{"formula": "MgAg2SnSSe3", "sg": "Cm", "xc": "HSE", "theoretical band gap [eV]": 1.15}
{"formula": "Pb2Sn2SeTe3", "sg": "R3m", "xc": "HSE", "theoretical band gap [eV]": 0.47}
{"formula": "9R-BaRuO3", "sg": "R-3m", "case": "[11-20] axis strained by -3.6%, remaining dimensions unchanged", "xc": "GGA-PBEsol", "theoretical band gap [eV]": 0.00}
{"formula": "scheelite-type ScVO4", "sg": "I41/a", "xc": "evGW@r2SCAN", "theoretical band gap [eV]": 4.99, "measured": "ScVO4 (I41/amd): optical gap = 3.49 eV (77 K, lowest band of the luminescence excitation spectrum)"}
{"formula": "V5Au", "sg": "Cmmm", "xc": "vdW-DF2", "theoretical band gap [eV]": 0.00}
{"formula": "Rb4SeSO6", "sg": "P3m1", "xc": "PBE0-1/3", "theoretical band gap [eV]": 7.06}
{"formula": "BaPt2Au4", "sg": "I4/mmm", "xc": "HSE", "theoretical band gap [eV]": 0.00}
{"formula": "Fe2IrAl3", "sg": "P4/mmm", "xc": "HSE", "theoretical band gap [eV]": 0.00}
{"formula": "TiSi3C4", "sg": "P3m1", "xc": "HSE", "theoretical band gap [eV]": 1.69}
{"formula": "SnGe7", "sg": "P-4m2", "xc": "r2SCAN+SOC", "theoretical band gap [eV]": 0.00, "measured": "SnGe7 (alloy, Fd-3m): band gap = 0.46 eV (film, 295 K, photoluminescence peak)"}
{"formula": "N", "sg": "C2221", "xc": "optB88-vdW", "theoretical band gap [eV]": 7.02, "measured": "N2 (Pa-3): optical gap = 8.5 eV (film, 6 K, VUV absorption)"}
{"formula": "Pb6CdTe7", "sg": "I4/mmm", "xc": "HISS+SOC", "theoretical band gap [eV]": 0.37}
{"formula": "W3Te", "sg": "Pm-3n", "case": "on the lattice of Nb3Te", "xc": "HSEsol+SOC", "theoretical band gap [eV]": 0.00}
{"formula": "Pb2Zn2S3Te", "sg": "P3m1", "xc": "PBE0", "theoretical band gap [eV]": 1.70}
{"formula": "RbAg3Te2", "sg": "P-3m1", "case": "+0.8% biaxial strain parallel to (0001)", "xc": "RS-DDH", "theoretical band gap [eV]": 2.82}
{"formula": "Fr2AsCl5", "sg": "I4mm", "case": "under biaxial strain of +1.5% in the (001) plane, other dimensions fixed", "xc": "HSE", "theoretical band gap [eV]": 4.26}